DFT results

Task: estimate the PBE0@PBE result for SnTeO4 (space group Cmmm) (at 15 GPa).
Answer: computed lowest direct bandgap 3.644 eV

Q: What does GW (G0W0@PBE) give for In2PAs (space group P3m1, no. 156)?
A: The computed lowest direct bandgap is 0.587 eV.

Q: What does DFT (PBE) give for Al4TeSeS2 (space group P3m1, no. 156) (+1.5% isotropic strain within the (0001) plane)?
A: The computed lowest direct bandgap is 1.251 eV.

Q: What does r2SCANh give for CuNaTe (space group P4/nmm, no. 129)?
A: The computed lowest direct bandgap is 1.778 eV.

Task: estimate the DFT-LDA result for Al3As2Sb (space group P3m1, no. 156).
Answer: computed lowest direct bandgap 0.545 eV

Task: estimate the DFT (r2SCAN) result for K6ZnSe4 (space group P63mc) (+1.5% biaxial strain in the (0001) plane).
Answer: computed lowest direct bandgap 2.015 eV

Q: What does revPBE+D3(BJ) give for AlIn2N3 (space group P-3m1, no. 164) (8 GPa)?
A: The computed lowest direct bandgap is 1.438 eV.

Task: estimate the DFT (PBE) result for ZrSiO4 (space group F-43m, no. 216) (5 GPa).
Answer: computed lowest direct bandgap 4.939 eV

Q: What does DFT (PBEsol) give for Sn2Si3Ge5 (space group Imm2, no. 44) (uniaxial strain ε = -1.5% along [010])?
A: The computed lowest direct bandgap is 0.320 eV.

Task: estimate the GW (G0W0@PBE) result for 2H-WTe2 (space group P63/mmc).
Answer: computed lowest direct bandgap 1.316 eV

Q: What does HSE06@PBE give for SnGe3Si2N8 (space group Pm, no. 6) (+0.5% isotropic strain within the (001) plane)?
A: The computed lowest direct bandgap is 3.893 eV.

Q: What does DFT-LDA give for a two-dimensional crystal of InTe?
A: The computed lowest direct bandgap is 1.720 eV.

Task: estimate the DFT-LDA result for B2NP (space group R3m, no. 160).
Answer: computed lowest direct bandgap 1.442 eV

Task: estimate the revPBE result for LaAlO3 (space group P3m1).
Answer: computed lowest direct bandgap 2.775 eV
Experiment gives LaAlO3 (R-3c) a band gap of 5.6 eV (single crystal, optical measurement).

Q: What does PBE0@PBE give for Sn2SSe3 (space group P-3m1, no. 164)?
A: The computed lowest direct bandgap is 2.109 eV.

Q: What does DFT (r2SCAN) give for MoWO6 (space group P4mm, no. 99) (-1.6% isotropic strain within the (001) plane)?
A: The computed lowest direct bandgap is 0.483 eV.

Q: What does DFT (PBEsol) give for ZnMgSSe (space group R3m, no. 160) (in the unit cell of CdZnSSe)?
A: The computed lowest direct bandgap is 1.699 eV.

Q: What does DFT (PBE) give for WMoSSe3 (space group P3m1, no. 156) (uniaxial strain ε = +1.5% along [0001])?
A: The computed lowest direct bandgap is 0.932 eV.

Q: What does HSE06@PBE give for alpha-quartz SiO2 (space group P3_221, no. 154)?
A: The computed lowest direct bandgap is 7.987 eV.
Experimentally, SiO2 (P42/mnm) has an optical gap of 8.75 eV (single crystal, 290 K, optical absorption threshold).

Q: What does PBE+D3 give for bixbyite In2O3 (space group Ia-3)?
A: The computed lowest direct bandgap is 0.938 eV.
Experimentally, it has a band gap of 2.8 eV (cubic).

Q: What does HSE06@PBE give for PAsO4 (space group Pnma) (-0.8% biaxial strain in the (001) plane)?
A: The computed lowest direct bandgap is 6.389 eV.

Q: What does HSE06@PBE give for Cs4Cl3Br (space group Pmmm, no. 47)?
A: The computed lowest direct bandgap is 5.977 eV.

Task: estimate the hybrid DFT (HSE06) result for TiWO5 (space group I4mm) (at 10 GPa).
Answer: computed lowest direct bandgap 2.098 eV

Q: What does HSE03 give for cubic TiBaO3 (space group Pm-3m, no. 221) (uniaxial strain ε = -3.6% along [110])?
A: The computed lowest direct bandgap is 2.831 eV.
Measurements on unstrained TiBaO3 (Pm-3m) find a band gap of 3.41 eV (thermal gap from high-temperature equilibrium conductivity (above 600 C), conductivity minimum vs PO2).